Simulation summary

r2SCAN, corrected for spin-orbit coupling gives chalcopyrite silver gallium ditelluride a formation energy of -0.33 eV per atom. In the lab, it shows a formation enthalpy of -140.2 kJ/mol, or -0.3633 eV/atom.

DFT (PBEsol) predicts that D022 titanium trialuminide (space group No. 139) has a formation energy of -0.40 eV per atom. Experimentally, it has a formation enthalpy of -34 kcal/mol.

B3LYP predicts that AlCl3 (aluminium trichloride) (space group No. 12) (remark: it relaxed far from the starting structure) has a volume of 39.1 Å³ per atom. When AlCl3 (C2/m) is measured, the volume is 22.09 Å³/atom (diffraction).

B3LYP predicts that matlockite-type barium chlorofluoride (space group No. 129) has a formation energy of -3.58 eV per atom.

revTPSS gives B2 IrAl (space group No. 221) a lattice constant a of 2.988 Å. In experiments on it, a = 2.985 Å (B2).

optB86b-vdW gives Tl2Hg3Te4 (space group C2/c) a lattice constant a of 12.716 Å, a lattice constant b of 7.501 Å, a lattice constant c of 13.750 Å and a cell angle β of 117.68 degrees.

r2SCAN, at 300 K with vibrations predicts that alpha-titanium has a volume of 17.4 Å³ per atom. Experimentally, it has a volume of 17.64 Å³/atom (diffraction).

hybrid DFT (HSE06) predicts that BaEr2ZnO5 (space group Pnma) (remark: 4f levels left out) has a calculated band gap of 4.72 eV.

DFT (LDA) gives triclinic cupric tungstate a bulk modulus of 133 GPa. Measurements on CuWO4 (P-1) find a bulk modulus of 139 GPa (triclinic cuproscheelite, high-pressure powder x-ray diffraction).

r2SCAN+D4 gives K2AgVS4 (space group No. 70) a formation energy of -1.10 eV per atom.

DFT (r2SCAN) gives γ-indium(II) selenide (space group No. 160) a cohesive energy of 3.14 eV per atom.

DFT (PBE) gives MnI2 (space group P-3m1) a formation energy of -0.44 eV per atom. Experimentally, it has a formation enthalpy of -242.7 kJ/mol (298 K).